Computed values

Tl2CuFeCl6 [P2_1/c]
functional: r2SCAN+U+rVV10
net magnetic moment: 0.3 μB per atom

Ruddlesden-Popper barium orthoplumbate [I4/mmm], compare: elements
functional: PBEsol
volume in PBEsol: 17.47 Å³ per atom
formation energy in PBEsol: -2.066 eV per atom
expt.: volume 17.44 Å³/atom (diffraction)

RbK2Mo3As3 [P21/m]
functional: r2SCAN
density: 4.36 g/cm³
cohesive energy: 3.47 eV/atom

ClF2 [P-1]
functional: r2SCAN+rVV10
density: 2.48 g/cm³
cohesive energy: 1.64 eV/atom

CsAu5Si2P8 [Pm]
functional: r2SCAN
volume: 23 Å³ per atom

Cs3NiO2(O2)2 [P-1]
functional: r2SCAN+U
remark: the magnetic order is undecided
largest atomic moment: 0.79 μB
magnetisation: 0.10 T
lead of parallel spins over the best other order: -5 meV per magnetic atom

MgGaCrS4 [Imma]
functional: HSE06
narrowing of the HSE06 gap on aligning the spins: 0.51 eV
HSE06 gap with parallel spins: 1.48 eV

AgPaSe3 [Cmcm]
functional: r2SCAN+rVV10
formation energy: -1.1 eV per atom

Na5Ni6As6 [Cmm2]
functional: r2SCAN
density: 4.79 g/cm³
energy above competing phases: 36 meV/atom
cohesive energy: 3.36 eV/atom
states at Fermi level: 0.68 per eV per atom

KCrMoF7 [P2_1/m]
functional: PBE
formation energy: -2.5 eV per atom

LiB2H7 [C2]
functional: PBE
density: 0.62 g/cm³
energy above competing phases: 55 meV/atom
cohesive energy: 3.19 eV/atom

Mn2SeS [P-6m2], transition: Néel
functional: r2SCAN linear response, Monte Carlo
Néel temperature by linear response: 537 K

zinc manganite [I4_1/a]
functional: PBE
density: 5.20 g/cm³
cohesive energy: 4.65 eV/atom
expt.: ZnMn2O4 (hetaerolite, I41/amd): density 5.252 g/cm³ (X-ray density)

magnesium tellurite [R-3]
functional: PBE
density: 3.76 g/cm³
energy above competing phases: 12 meV/atom
cohesive energy: 4.38 eV/atom

LiAlC [F-43m]
functional: r2SCAN
density: 2.61 g/cm³
energy above competing phases: 29 meV/atom
cohesive energy: 4.46 eV/atom

VFe3 [Fm-3m]
functional: r2SCAN
volume: 12 Å³ per atom

K8Pb [I4/mmm]
functional: r2SCAN
volume: 62 Å³ per atom

LiTaIrGa [F-43m]
functional: r2SCAN
volume: 14 Å³ per atom

Sr4FeSe5 [C2/m]
functional: r2SCAN
net magnetic moment: 0.0 μB per atom

NiS4 [P2/m]
functional: r2SCAN+rVV10
volume: 17 Å³ per atom

Li4SbS2Br3 [P21/m]
functional: r2SCAN+D4
density: 3.63 g/cm³
energy above competing phases: 29 meV/atom

MnTeO4 [I4_1md]
functional: a test of r2SCAN+U's magnetic order (no splitting calculated)
mean altermagnetic splitting in HSE06: 0.000 eV

SrCaZnN2 [I4mm]
functional: r2SCANh
volume: 18 Å³ per atom

RbNaCdSe2 [P3m1]
functional: HSE06
calculated band gap: 1.6 eV